Computed values

Q: What does r2SCAN+D4 give for LiLa₂AgO₂Se₂ in No. 115 (remark: doubtful: it includes the strain energy of another functional's geometry)?
A: The formation energy from the elements is -2.51 eV atom⁻¹.

Q: What does PET-OMat-S (machine-learned potential) give for Au₆BBi₂ in No. 225?
A: The formation energy from the elements is 0.15 eV atom⁻¹.

Q: What does r²SCAN give for Hf₂Ni₃CuAl₂ in No. 156?
A: The formation energy from the elements is -0.60 eV atom⁻¹.

Task: estimate the r²SCAN result for Sr₂UCdO₆ in No. 225.
Answer: formation energy from the elements -2.84 eV atom⁻¹

Task: estimate the PBEsol result for GePbC in No. 109.
Answer: formation energy from the elements 0.94 eV atom⁻¹

Task: estimate the PBEsol result for SrMg₂Ta₂O₈ in No. 160.
Answer: formation energy from the elements -2.69 eV atom⁻¹

Measurements on LaSb2 (Cmce) find a formation enthalpy of -276 kJ/mol (300 K, direct-reaction isoperibol calorimetry).
Q: What does r²SCAN give for LaSb2 in P4/nmm?
A: The formation energy from the elements is -0.89 eV atom⁻¹.

Task: estimate the PBEsol result for Co₅Pt₂PdNi₂ in No. 123.
Answer: formation energy from the elements 0.03 eV atom⁻¹

Task: estimate the r2SCAN+rVV10 result for C₆Cl₈O₄ in No. 2.
Answer: formation energy from the elements -0.48 eV atom⁻¹

Task: estimate the LDA result for KMn₂H₇ in No. 65 (remark: doubtful: it includes the strain energy of another functional's geometry).
Answer: formation energy from the elements -0.12 eV atom⁻¹

Q: What does r²SCAN give for Fe₅Si in No. 65 (remark: doubtful: it includes the strain energy of another functional's geometry)?
A: The formation energy from the elements is -0.08 eV atom⁻¹.

Q: What does RPA@r2SCAN give for MoAlGe in No. 107?
A: The formation energy from the elements is -0.21 eV atom⁻¹.